1. rock salt calcium monoselenide: GW (G0W0 from PBE) theoretical direct band gap 4.582 eV; vs measured: smallest direct gap = 4.9 eV (NaCl type, single crystal, 2 K, direct gap at X point)
2. lanthanum titanium trioxide (LaTiO3) in No. 156: DFT (PBE) average DOS within approximately ±0.2 eV of the Fermi level 0.474 states/eV per atom, spin polarisation near the Fermi level 96.75 %, max. atomic spin moment m_s 0.867 Bohr magnetons; vs measured: LaTiO3 (Pnma): ordered moment = 0.45 μB (for Ti, 10 K, G-type antiferromagnet, powder neutron diffraction)
3. W5GeSi2 in No. 46, +2.4% biaxial strain in the (100) plane: PET-MAD-S 1.6 (machine-learned potential) elastic strain energy 25.23 meV per atom, average in-plane stress (tensile positive) 11.34 GPa
4. Y5Pb3 in No. 193: DFT (PBEsol) cell volume per atom 28.3 Å³ per atom
5. LiSrGaP2 in I-4m2, -2% uniaxial strain along [110]: r2SCAN+D3(BJ) theoretical direct band gap 1.254 eV
6. AgLu2Ge2 in No. 127: PET-OMat-S (machine-learned potential) (remark: without LO-TO splitting) top zone-centre optical mode 235 1/cm
7. La2Ti3AuSi4 in No. 115: DFT-LDA (remark: doubtful) average DOS within approximately ±0.2 eV of the Fermi level 0.874 states/eV per atom
8. Sc2NiFeO6 in No. 146: DFT (PBE) mass density 4.648 g/cm³, average nearest-neighbor distance 1.977 angstrom, unit cell dimension a 5.176 angstrom, c-axis length 13.88 angstrom, mean Ni-site bond distance (CN = 6) 2.061 angstrom
9. AuCuSn2 in No. 164: SevenNet-0 (machine-learned potential) E_form -0.12 eV/atom
10. AgMg2GaSe4 in No. 31, +1.2% biaxial strain in the (010) plane: r2SCAN meta-GGA cell volume per atom 25.9 Å³ per atom
11. ordered W0.5Mo0.5SSe in No. 156: GFN1-xTB (tight binding) cell volume per atom 18.3 Å³ per atom
12. ordered Hf0.75Zr0.25 in No. 25, at 1 GPa: PET-OMat-S (machine-learned potential) cell volume per atom 22.4 Å³ per atom
13. ordered Ga0.5Al0.5As in No. 156, +1.2% biaxial strain in the (0001) plane: GFN1-xTB (tight binding) cell volume per atom 23.2 Å³ per atom
14. Sc2AlN3 in No. 164: r2SCAN meta-GGA B_0 228 GPa
15. NiAl5 in No. 12: DFT (PBEsol) (remark: without LO-TO splitting) top zone-centre optical mode 396 1/cm
16. germanium(II) sulfide (GeS) in No. 225, on the lattice of GeSe: HSE06 hybrid DFT theoretical direct band gap 0.696 eV; vs measured: unstrained GeS (Pnma): smallest direct gap = 1.59 eV (single crystal, 295 K, photoreflectance)
17. Ta3W2C5 in I4/mmm: DFT (PBE) average DOS within approximately ±0.2 eV of the Fermi level 0.346 states/eV per atom
18. InGa3Al2N6 in P3m1, +2% biaxial strain in the (11-20) plane: DFT (PBEsol) cell volume per atom 12.0 Å³ per atom
19. zinc blende gallium monoarsenide in No. 216, +2.25% shear strain between [110] and [001]: GW (G0W0 from PBE) theoretical direct band gap 1.095 eV; vs measured: unstrained GaAs (cubic, F-43m): band gap = 1.42 eV (direct)
20. 2H-elemental silicon: MACE-MPA-0 (machine-learned potential) second-order elastic constant C44 43.54 GPa, Poisson's ratio (Voigt–Reuss–Hill average) 0.245, empirically estimated Vickers hardness 8.021 GPa, longitudinal wave velocity of the polycrystalline aggregate 8.328 km s⁻¹, v_t (polycrystal) 4.840 km s⁻¹, Debye temperature from elastic constants 583.5 K; vs measured: Si (Fd-3m): Vickers hardness = 12 GPa, longitudinal speed of sound = 9.04 km/s, transverse speed of sound = 5.32 km/s (298 K, quasi-isotropic); Si (cubic, Fd-3m): Poisson's ratio = 0.28; Si (diamond, Fd-3m): Debye temperature = 650 K (0 K)
21. α-titanium: DFT (PBEsol) unit cell dimension a 2.897 angstrom, c-axis length 4.577 angstrom, mass density 4.779 g/cm³, average nearest-neighbor distance 2.835 angstrom, closest interatomic contact involving titanium 2.835 angstrom; vs measured: a = 2.95, c = 4.65 Å (α (hcp)), density = 4.51 g/cm³ (α, hexagonal close-packed, 298 K)
22. In6P3As2Sb in P3m1: PW91 E_form -0.20 eV/atom
23. ordered Si0.5Sn0.5 in No. 8: DFT (PBE) (remark: without LO-TO splitting) top zone-centre optical mode 402 1/cm
24. CuGaAsBr in No. 24: rSCAN electron effective mass m* 0.08 mₑ